At the r²SCAN level, trigonal Au₂Pd₃Mg (space group P3̄m1) (constrained to the MgPd₃Cu₂ lattice) shows a ⟨d_NN⟩ of 2.595 Å and an Au-site bond length averaged over the 8 nearest neighbours of 2.627 Å.
According to HISS, Ir2Rh2Cu (space group Cm) (at 20 GPa) has a DOS within ~0.2 eV of E_F of 0.659 states/eV per atom.
At the GGA-PBEsol level, CuMnAs (space group P4/nmm) (-3% biaxial strain in the (001) plane) (remark: not the ground state) shows an a of 3.433 Å, a c of 6.530 Å, a density ρ of 8.346 g/cm^3, a ⟨d_NN⟩ of 2.380 Å, a minimum first-shell coordination distance d_min of Cu of 2.428 Å and a first-shell Cu bond distance (max.) of 2.503 Å. Experimentally, CuMnAs (P4/nmm) has a = 3.82, c = 6.318 Å (film, X-ray diffraction).
According to r²SCAN+rVV10, CsCl-type AlPd (+1.2% isotropic strain within the (001) plane) (remark: doubtful: the k-mesh, or the interpolation on it, may be too coarse) has a strain energy E_s of 0.797 meV per atom and an avg. in-plane stress (+ = tension) of 1.178 GPa.
According to r²SCAN+D3(BJ), orthorhombic ordered Cs₀.₅K₀.₅S (space group Imm2) has an E_form of -1.15 eV atom⁻¹.
At the GGA-PBEsol level, orthorhombic ZrAl₂O₅ (space group Cmcm) (-0.5% isotropic strain within the (001) plane) (remark: without LO-TO splitting) shows a highest phonon wavenumber at q = 0 (without LO–TO splitting) of 842 cm-1.
According to DFT-LDA, tetragonal GaAgMg₂Te₄ (space group I4̄2m) (+1.5% [001] uniaxial strain) has a strain energy E_s of 0.573 meV per atom and a uniaxial stress (tension positive) of 0.429 GPa.
At the GGA-PBEsol level, monoclinic ZrNiCu₂O₄ (space group P2/m) shows a mean atomic volume of 12.0 Å³ per atom.
According to DFT-LDA, tetragonal Sn₂Pd₂Sr (space group I4/mmm) has a DOS within ~0.2 eV of E_F of 0.552 states/eV per atom.
According to HSE, monoclinic Fe₃YLa₂Si₆ (space group C2/m) has a mean atomic volume of 17.2 Å³ per atom.
According to HSE, tetragonal AlZnPdRh (space group P4mm) (+3% [110] uniaxial strain, lateral dimensions fixed) has a calculated E_gap of 0.00 eV.
At the GGA-PBEsol level, rhombohedral AgAuMgBa (space group R3m) shows an elastic-constant Debye temperature T_D of 184.1 K.
At the DFT-LDA level, cubic W₅Ta₃ (space group Im3̄m) shows a mean atomic volume of 15.9 Å³ per atom.
At the HSE level, orthorhombic WYN₃ (space group Pmc2₁) shows a calculated minimum direct band gap of 3.026 eV.
According to HSE, monoclinic AlScInN₃ (space group C2/m) has a highest Γ-point phonon frequency of the simulation cell of 692.3 cm-1.
According to r²SCAN, tetragonal CuCo₂Ti₃ (space group P4/mmm) (+3% isotropic strain within the (001) plane) (remark: doubtful; without LO-TO splitting) has a highest phonon wavenumber at q = 0 (without LO–TO splitting) of 289 cm-1.